First-principles data

Crystal; Space group; System; observed; Theory; Result
SrBi2SnO6; No. 146; -; -; r2SCAN shifted to the HSE06 gap+SOC; "refractive index at 589 nm (across c) 2.41; refractive index at 589 nm (along c) 2.33"
Y3RhCu3; C2/m; -; -; r²SCAN; volume 20.2 Å³/atom
TiMnPt14; No. 123; -; -; r²SCAN; "mean Bader basin volume (Ti) 8.6 Å³; mean Bader basin volume (Mn) 9.4 Å³; mean Bader basin volume (Pt) 16.0 Å³"
CsCrP2O2Se4S; No. 5; -; -; r2SCAN+rVV10 shifted to the HSE06 gap; "refractive index at long wavelengths 3.13; electronic permittivity 9.78; refractive index at 589 nm 2.43; birefringence at long wavelengths 1.741; birefringence at 589 nm 0.629; onset of direct absorption at 1 per μm 0.94 eV"
KCeGeSe4; No. 4; -; -; r2SCAN+rVV10; "electrons per atom (filled shells, K 3p) 6.0; band centre from the valence band top (filled shells, K 3p) -14.30 eV; electrons per atom (filled shells, Ce 5d) 1.7; electrons per atom (filled shells, Ce 4f) 1.2; band centre from the valence band top (filled shells, Ce 4f) -0.25 eV; electrons per atom (filled shells, Ge 4s) 1.2"
WRuAl; No. 63; -; -; r²SCAN; "elastic constant (C44) 106 GPa; elastic constant (C55) 147 GPa; elastic constant (C66) 147 GPa"
Rb3CeBi2S6; C2/m; -; -; r2SCAN+rVV10; "band centre from the valence band top (filled shells, Bi 6s) -11.09 eV; electrons per atom (filled shells, Bi 6p) 2.1; electrons per atom (filled shells, S 3p) 4.9; band centre from the valence band top (filled shells, S 3p) -3.16 eV"
Hf3Mn2In3; No. 189; -; -; r²SCAN; "resistivity times mean free path along worst axis 35.8 ×10⁻¹⁶ Ω m²; spin polarisation of current 33 %"
C3H4N2S; No. 61; -; volume 10.63 Å³/atom (100 K, diffraction); r2SCAN+rVV10; volume 10.2 Å³/atom
Rb2OsBr4Cl2; C2/m; -; -; r2SCAN+rVV10; "energy above hull 31 meV/atom; cohesive energy 3.29 eV/atom; density 4.67 g/cm³; formation energy with spin-orbit coupling -1.204 eV/atom"
TaSe2; No. 187; -; "density 8.665 g/cm³ (4Ha); TaSe2 (phase not stated): bulk modulus 44 GPa"; r2SCAN+rVV10; "shear modulus 28.3 GPa; Young's modulus 70.6 GPa; Poisson ratio 0.25; density 8.42 g/cm³; hydrostatic bulk modulus 36.0 GPa; universal anisotropy index 4.6"
ScTiCuGa; No. 216; -; -; r²SCAN; "plasma frequency 1.51 eV; rms Fermi velocity 2.41 ×10⁵ m/s; resistivity times mean free path 57.0 ×10⁻¹⁶ Ω m²"
NaEuPS4; No. 11; -; -; r²SCAN; "energy above hull 10 meV/atom; cohesive energy 3.90 eV/atom; density 3.27 g/cm³"
C11H8Cl2CuN2O; P-1; -; -; HSE06; sizes of the largest moments within atomic spheres (Cu) 0.69 μB
Ca3AuAl3Si2; No. 189; -; -; r²SCAN; "wavelength (dip in reflectance) 410 nm; reflectance (dip in reflectance) 53 %"
Ni4IrCu4; No. 139; -; -; r2SCAN+SOC; "magnetic anisotropy constant 12.8 MJ/m³; magnetic anisotropy energy 1.6 meV per magnetic atom; magnetic anisotropy field 110 T; magnetic hardness parameter 13.84; bound on the energy product 17 kJ/m³; spin magnetisation 0.29 T"
Sr3Si5; No. 189; -; -; r²SCAN; "permittivity at 633 nm (ε1) 11; permittivity at 633 nm (ε2) 13"
Bi4InTe7; P-3m1; -; -; r2SCAN+rVV10; "permittivity at 633 nm (ε1) 24; permittivity at 633 nm (ε2) 34"
cubic PbTiO3; -; -; -; r²SCAN; "mean Bader charge (Pb) 1.45 e; mean Bader charge (Ti) 2.35 e; mean Bader charge (O) -1.27 e"
Mg5Zn12Ga2; No. 12; -; -; r²SCAN; "electrons per atom (filled shells, Zn 3d) 10; band centre from the Fermi level (filled shells, Zn 3d) -7.82 eV; electrons per atom (filled shells, Ga 4s) 1.6; band centre from the Fermi level (filled shells, Ga 4s) -6.39 eV; electrons per atom (filled shells, Ga 4p) 3.2; band centre from the Fermi level (filled shells, Ga 4p) -3.71 eV"
Fr4OsO6; No. 167; Mössbauer hyperfine parameters of 189Os; -; r²SCAN; isomer shift against a source of ¹⁸⁹Ir (Os) -2.60 mm/s
Sr2MgCu3Ge4; No. 115; -; -; r²SCAN; "permittivity at 633 nm (ε1) -5.9; permittivity at 633 nm (ε2) 7.1"
K2HfSe3; No. 63; -; -; r2SCAN+rVV10; formation energy -1.54 eV/atom
KAgUTe3; Cmcm; -; -; r2SCAN+rVV10; volume 32.6 Å³/atom